## zinc blende Si₀.₅Ge₀.₅
PET-MAD-S 1.6 (machine-learned potential) results
volume: 21.4 Å³ per atom

## trigonal Si1 Sn1 Ta1 [No. 153]
PET-OMat-S (machine-learned potential) results
volume: 17.9 Å³ per atom

## tetragonal N3 Ta1 W2 [No. 139]
r²SCAN results
density: 15.19 g/cm³
mean distance to the nearest neighbour: 2.129 Å
lattice constant a: 2.918 Å
lattice constant c: 15.16 Å
mean distance from the W site to its 6 nearest neighbours: 2.203 Å

## monoclinic ordered Zr₀.₂₅Ti₀.₇₅N [No. 12], under biaxial strain of +3% in the (010) plane, other dimensions fixed
PBE results
computed band gap: 0.00 eV

## orthorhombic O3 Pd1 Sr2 [No. 71], under biaxial strain of +1.5% in the (100) plane, other dimensions fixed
r²SCAN results
computed smallest direct gap: 0.733 eV

## orthorhombic Mg3 S3 Se1 Zn1 [No. 25], under biaxial strain of -2% in the (001) plane
PET-MAD-S 1.6 (machine-learned potential) results
energy relative to the unstrained cell: 3.613 meV/atom
mean in-plane stress, positive in tension: -1.297 GPa

## rock salt YSe
PBEsol results
volume: 23.0 Å³ per atom
experiment: volume 23.19 Å³/atom (diffraction)

## trigonal Te, under biaxial strain of -2% in the (0001) plane
PBEsol+D3(BJ) results
remark: without LO-TO splitting
highest zone-center phonon: 127 cm⁻¹
experiment: unstrained Te (hexagonal (trigonal) tellurium, P3121): highest zone-centre phonon 141.1 cm⁻¹ (Raman)

## cubic SrRuO₃ [No. 221], at a pressure of 10 GPa
HSE06 results
largest spin moment on one atom: 1.107 μB
experiment: SrRuO3 (perovskite, Pnma) at ambient pressure: ordered moment 1.4 μB (for Ru, neutron diffraction)

## InAlPAs [R3m], +6.75% shear strain between [1-100] and [0001]
PBE+D3 results
lowest optical phonon at the zone centre (negative if imaginary): 63.16 cm⁻¹

## BiCuSeO [P4/nmm], -2% biaxial strain in the (110) plane
HSE06 results
computed band gap: 1.22 eV
experiment: unstrained BiCuSeO (tetragonal ZrCuSiAs type, P4/nmm): band gap 0.8 eV (powder, 300 K, UV-Vis diffuse reflectance)

## PdCoOS [R3m], +2% biaxial strain in the (11-20) plane
PBEsol results
mean Fermi velocity: 2.453 10⁵ m/s
energy relative to the unstrained cell: 10.68 meV/atom
mean in-plane stress, positive in tension: 6.794 GPa

## A15 Cr₃Pt, starting from the P42/mmc structure
PET-OMat-S (machine-learned potential) results
volume: 13.5 Å³ per atom
experiment: volume 13.08 Å³/atom (diffraction)

## L12 Ni3Ge [Pm-3m]
PBE+rVV10L results
remark: doubtful
density of states within about 0.2 eV of the Fermi level: 0.473 states/eV per atom

## PtNi5 [P2/m]
LDA (VWN) results
computed band gap: 0.00 eV

## orthorhombic Bi1 Pd1 [No. 36], under biaxial strain of -0.5% in the (001) plane
PBE results
density of states within about 0.4 eV of the Fermi level: 0.469 states/eV per atom
mean in-plane stress, positive in tension: -0.513 GPa

## AlInGa2O6 [P-3m1]
PBEsol results
electron effective mass: 0.23 electron masses

## Ga4Al3As7 [Cm], +2.4% biaxial strain in the (100) plane, other dimensions held
LDA results
mean distance to the nearest neighbour: 2.462 Å
shortest distance from As to its first shell of neighbours: 2.460 Å
longest distance from As to its first shell of neighbours: 2.491 Å

## monoclinic Ni1 Pd1 Pt2 Si4 [No. 6]
MACE-MPA-0 (machine-learned potential) results
remark: without LO-TO splitting
highest zone-center phonon: 390 cm⁻¹

## ZnSe [Fm-3m]
RPBE results
density of states within about 0.2 eV of the Fermi level: 0.271 states/eV per atom
mean Fermi velocity: 4.592 10⁵ m/s

## triclinic F5 Fe1 Zn1 [No. 2]
PBE+U results
magnetic moment: 0.00 μB per atom

## orthorhombic Te2 W1 [No. 62]
rVV10 results
volume: 27.1 Å³ per atom

## hexagonal Cr1 S4 V1 [No. 187]
r2SCAN+rVV10 results
magnetic moment: 0.49 μB per atom

## rhombohedral O3 Ti2 [No. 166]
PBE results
density: 2.027 g/cm³
mean distance to the nearest neighbour: 1.819 Å
lattice constant a: 6.201 Å
lattice constant c: 10.61 Å
mean distance from the Ti site to its 3 nearest neighbours: 1.819 Å
experiment: O3 Ti2 (R-3c): density 4468 kg/m³

## orthorhombic Ge1 O8 Si1 Sn2 [No. 65], -0.75% uniaxial deformation along [010]
rigid-ion Morse (force field) results
volume: 10.3 Å³ per atom

## Hg2GaAlO4 [P-3m1]
PBEsol results
remark: doubtful
density of states within about 0.2 eV of the Fermi level: 0.472 states/eV per atom

## Ba2TiSnO6 [P4/mmm], +4.5% biaxial strain in the (001) plane, other dimensions held
PBE results
mean in-plane stress, positive in tension: 11.87 GPa

## BeBrCl [Pbam], -3% uniaxial strain along [001], other dimensions held
PBE+D3(BJ) results
electron effective mass: 0.58 electron masses

## rhombohedral Cs4 Pd1 Pt1 [No. 166]
r²SCAN results
formation energy: -0.03 eV per atom

## monoclinic As4 Ga4 P1 Sb1 [No. 8]
rSCAN results
remark: doubtful
electron effective mass: 0.26 electron masses

## In4Al2N3Sb3 [P3m1]
PBEsol results
density of states within about 0.4 eV of the Fermi level: 0.211 states/eV per atom

## monoclinic O8 Ta3 V1 [No. 10]
PBE results
formation energy: -2.61 eV per atom